{"formula": "PdPt5Ge3", "sg": "Amm2", "xc": "DFT-PBE", "density of states within about 0.2 eV of the Fermi level [states/eV per atom]": 0.230}
{"formula": "Mg2La", "sg": "Cmcm", "lab value": "Mg2La (Fd-3m): volume = 28.49 Å³/atom (295 K, diffraction)", "xc": "DFT-PBE", "volume [Å³/atom]": 28.4}